Simulation summary

IrNiSn4 (P4/mmm), (101) surface, 3.6 Å film by HSE (remark: doubtful: it includes the strain energy of another functional's geometry) => surface energy 0.83 J/m²
MoRuGe (P-6m2), (11-20) surface plane, d_slab = 4.2 Å by r²SCAN => surface energy 2.17 J/m²
SrRuO₃ (Imma) by MACE-MPA-0 (machine-learned potential) => volume 12.6 Å³ per atom [experiment: SrRuO3 (Pnma): volume = 12.08 Å³/atom (diffraction)]
Sr3CaO4 (Pm-3m), F substituting for O (next to 6 Sr), 1 in 16 by HSE => calculated widest gap near the Fermi level 4.809 eV, calculated gap between filled and empty levels 0.000 eV
InRhO₃ (Pnma), (100) surface plane, d_slab = 10.8 Å by GGA-PBEsol => ionization potential 5.16 eV
CaRuCuSi₂ (I-4m2) by PET-MAD-S 1.6 (machine-learned potential) => lowest optical phonon at the zone centre (negative if imaginary) 165.2 cm⁻¹
Sc₂Ta₃C₄ (C2/m), neutral Va_Sc center, 27 atoms per supercell by r²SCAN+SOC => density of states within about 0.4 eV of the Fermi level 0.292 states/eV per atom
Hf5Mo5Ge6 (P321), Si substituting for Ge (next to 2 Ge, 5 Hf and 4 Mo), 1 in 12 by r²SCAN => substitution energy -0.43 eV
IrPTe (Pmn2₁) by GGA-PBEsol (remark: doubtful: the gap is so narrow that the bands may be inverted) => hole mass (harmonic mean over directions) 0.267 m_e
Ca₃BPO₃ (P6₃/mmc), neutral P_B center, 48-atom cell, chemical potentials of the pure elements by r²SCAN => formation energy 2.01 eV
YCo₉Si₂ (I4₁/amd), Mn_Co center (12-fold site), site fraction 1/18 by r²SCAN => density of states within about 0.4 eV of the Fermi level 0.893 states/eV per atom, spin polarisation near the Fermi level -52.78 %, net spin moment of the cell 24.37 μB, largest spin moment on one atom 3.153 μB
HfWS₄ (P2₁), (100) surface plane, d_slab = 5.6 Å by GGA-PBEsol => surface energy 0.03 J/m²